DFT results

PBEsol predicts that neutral interstitial H in PbFCl-type zirconium oxysulfide (supercell of 48 atoms) has a theoretical largest energy gap near the Fermi level of 0.723 eV and a theoretical E_gap (HOMO-LUMO) of 0.000 eV.

PBE gives the (100) surface of CoNiSi4 (C2/m) (6.2 Å film) (remark: doubtful: it includes the strain energy of another functional's geometry) a specific surface energy of 1.25 J/m2.

MACE-MPA-0 (machine-learned potential) predicts that BaZrO2 (R3m) has a heat of formation of -2.44 eV atom⁻¹.

r2SCAN predicts that a neutral Ni vacancy (site 2 of 2) in NbNi3 (Pmmn) (32-atom cell) has a near-Fermi-level density of states (DOS, window half-width ≈ 0.4 eV) of 0.645 states/eV per atom.

PBE predicts that the (0 0 1) face of ordered Hf0.2Ti0.8N (Immm) (d_slab = 7.6 Å) has an avg. NN distance rNN of 2.033 Å, a film thickness measured between the outermost atomic centers of 6.067 Å and a minimum interatomic distance of 1.996 Å.

LDA gives a substitutional Zr impurity at the Hf site in hafnon (hafnium silicate) (1 of 6 replaced) a theoretical largest energy gap near the Fermi level of 4.905 eV and a theoretical E_gap (HOMO-LUMO) of 4.905 eV. Experimentally, undoped HfSiO4 (amorphous) has a band gap of 6.0 eV.

LDA predicts that a sheet of AlBN2 has an a-axis lattice constant of 2.742 Å, a lattice constant b of 4.955 Å and a geometric thickness (center to center of the outermost atoms) of 0.000 Å.

r2SCAN gives rutile-type silica (remark: doubtful: it includes the strain energy of another functional's geometry) a heat of formation of -2.91 eV atom⁻¹. Measurements on it find a formation enthalpy of -874.4 kJ/mol (stishovite, 298 K).

PBEsol predicts that the (0 1 0) face of cotunnite-type calcium fluoride (d_slab = 3.6 Å) has an electron affinity χ of 1.02 eV.

PBE predicts that the (0 0 1) face of W2MoSi6 (Immm) (d_slab = 4.8 Å) has a near-Fermi-level density of states (DOS, window half-width ≈ 0.2 eV) of 0.890 states/eV per atom.

r2SCAN gives the (0 0 1) face of cotunnite-type barium iodide (d_slab = 10.6 Å) an electron affinity χ of 2.51 eV.

PBEsol gives TaNb2N3 (P-6m2) a near-Fermi-level density of states (DOS, window half-width ≈ 0.4 eV) of 0.110 states/eV per atom.

LDA gives the (11-20) surface of CuPt-ordered GaAlAs2 (R3m) (6.0 Å film) an electron affinity χ of 5.18 eV.

PBE gives Al substituting for Ga in BaLaGaO4 (P212121) (1 in 4) an a-axis lattice constant of 5.945 Å, a lattice constant b of 7.344 Å, a c-axis length of 10.05 Å, a mean distance between the dopant and its 4 nearest neighbours of 1.792 Å and a relative change in mean atomic volume of -0.771 %.

mBJ predicts that Na2Zn2O3 (P4_32_12) has a theoretical largest energy gap near the Fermi level of 3.532 eV and a theoretical E_gap (HOMO-LUMO) of 3.532 eV.

PBE gives α-tungsten trioxide (P4/ncc) (remark: doubtful: it includes the strain energy of another functional's geometry) a heat of formation of -2.15 eV atom⁻¹. As measured, WO3 (yellow, P21/c) has a formation enthalpy of -840 kJ/mol (298 K).

rev-vdW-DF2 gives a free-standing 2D crystal of 2H-tungsten disulfide (P6_3/mmc) (number of layers: 3) an ionization potential (IP) of 5.43 eV. As measured, WS2 (R3m) has an ionisation energy of 5.74 eV (film, 1 layer).

PBEsol predicts that a neutral vacant Ti site (site 1 of 2) in WTi3O8 (Cmmm) (supercell of 24 atoms) has an average outward breathing displacement of the defect's nearest neighbours of 0.124 Å and a maximum host-atom displacement of 0.159 Å.

PET-MAD-S 1.6 (machine-learned potential) gives the (1 1 0) face of bct tin (I4/mmm) (d_slab = 20.1 Å) a specific surface energy of 0.36 J/m2. In the lab, Sn (phase not stated) shows a mean surface energy of 0.68 J/m² (at melting point).

PBE+D3 gives a free-standing 2D crystal of Bi2OS2 (P4/nmm) (number of layers: 2) an electron affinity χ of 4.48 eV.

r2SCAN gives the (0 0 1) face of NiAl2 (Immm) (d_slab = 12.0 Å) a work function Φ of 4.17 eV.

r2SCAN gives the (110) surface of BaZnF4 (Cmc21) (8.0 Å film) an ionization potential (IP) of 6.42 eV.

PET-OMAD-S (machine-learned potential) predicts that Ga substituting for Sn in SnSiO4 (Cmmm) (1 in 4) has a substitutional energy of 0.64 eV.

HSE06@PBE gives the (11-20) face of ZnSiN2 (zinc silicon nitride) (R-3m) (d_slab = 8.5 Å) an electron affinity χ of 3.76 eV.

PBEsol gives a neutral C interstitial in La2C3 (I-43d) (40-atom cell, La-rich) (remark: doubtful: it includes the strain energy of another functional's geometry) an energy of formation of 2.94 eV.

PBE predicts that the (1 1 0) face of TiCu2Al (P4mm) (d_slab = 8.3 Å) has a specific surface energy of 1.53 J/m2.

PBE predicts that Al substituting for Pb in PbGe (F-43m) (25% Al) has a near-Fermi-level density of states (DOS, window half-width ≈ 0.4 eV) of 0.337 states/eV per atom.

PBE+D3(BJ) predicts that a free-standing 2D crystal of VSnS2Se2 (Pm) (number of layers: 2) (remark: doubtful: differences from other cells or methods may come from unequal k-meshes, smearings or other settings) has a magnetic moment of 0.14 μ_B/atom.

PBE predicts that a substitutional Sb impurity at the P site (4-fold site) in a sheet of PTaC2 (1 of 8 replaced) (remark: doubtful) has a work function Φ of 5.49 eV.

PBE gives a neutral vacant Si site (site 2 of 4) in ordered Sn0.2Si0.8C (P3m1) (relative to the pure elements, supercell of 30 atoms) an energy of formation of 6.91 eV.

PET-OMAD-S (machine-learned potential) gives the (11-20) face of SnSi2Ge3 (P3m1) (slab thickness 6.1 Å, H-passivated) a surface energy γ relative to the bulk crystal and gas-phase H2 of 0.217 J/m2.

LDA predicts that ordered PdGe0.5Si0.5 (Cm) has an average volume per atom of 14.8 A^3/atom.